In experiments on SiO2 (P3121), the volume is 12.58 Å³/atom (diffraction). When seifertite (silica) (space group Pbcn) is calculated with SevenNet-0 (machine-learned potential), the mean atomic volume is 7.9 Å3/atom. Experiment gives V3Si (cubic, Pm-3n) a formation enthalpy of -154.9 kJ/mol, or -0.4014 eV/atom. When V3Si (space group P63/mmc) is calculated with PBEsol, the ΔEf is -0.32 eV atom⁻¹. We ran PBE+D3(BJ) on In2SeS (space group P-6m2) and found that its wavenumber of the lowest-lying optical phonon at the Brillouin zone centre (negative if imaginary) is 19.48 cm-1. When Pb2SSe (space group P4/nmm) (-0.75% biaxial strain in the (001) plane) is calculated with r²SCAN, the mean atomic volume is 27.7 Å3/atom. We ran LDA on Bi1 Ge2 S8 Sb3 (space group Cm) (remark: doubtful: it relaxed to a cell whose proportions differ from the given one's by over 8%) and found that its density of states N(E) averaged over approximately EF ± 0.4 eV is 0.300 states/eV per atom. When Ge1 Hf2 O8 Si1 (space group I-4) (biaxial ε∥ = -2%, (100) plane) is calculated with PBE, the computed lowest direct bandgap is 4.563 eV. When cubic perovskite cesium tin bromide (under uniaxial strain of -2% in the [110] direction) is calculated with GLLB-SC, the reciprocal of the direction-averaged inverse hole effective mass is 0.103 m_e. When InAuSb2 (space group P3m1) is calculated with PW91, the density of states N(E) averaged over approximately EF ± 0.2 eV is 0.590 states/eV per atom and the mean magnitude of the group velocity on the Fermi surface is 5.892 10⁵ m/s. Experiment gives In2O (phase not stated) at ambient pressure a density of 6.99 g/cm³. When indium suboxide (space group Pn-3m) (pressurized to 2 GPa) is calculated with r²SCAN, the unit cell dimension a is 4.984 Å, the density ρ is 6.590 g cm⁻³, the avg. NN distance rNN is 2.158 Å and the ⟨dNN⟩ (In site, 2-fold coordination) is 2.158 Å. We ran PET-MAD-S 1.6 (machine-learned potential) on Al1 B1 Sb2 (space group R3m) (biaxial ε∥ = +1.5%, (0001) plane) and found that its E_strained − E_unstrained is 4.222 meV atom⁻¹ and its average in-plane normal stress (+ tensile, − compressive) is 1.870 GPa. When Al1 Ga3 O6 (space group Cm) (ε_biax = +2% in the (010) plane, all other strains zero) is calculated with PBE+D3(BJ), the reciprocal of the direction-averaged inverse hole effective mass is 3.587 m_e. When Ga3 In1 O6 (space group Cm) (under uniaxial strain of +0.8% in the [001] direction) is calculated with PBE, the unit cell dimension a is 12.76 Å, the lattice parameter b is 3.177 Å, the c-axis lattice parameter is 6.058 Å, the density ρ is 5.835 g cm⁻³, the avg. NN distance rNN is 1.913 Å and the minimum first-shell coordination distance d_min of O is 1.847 Å.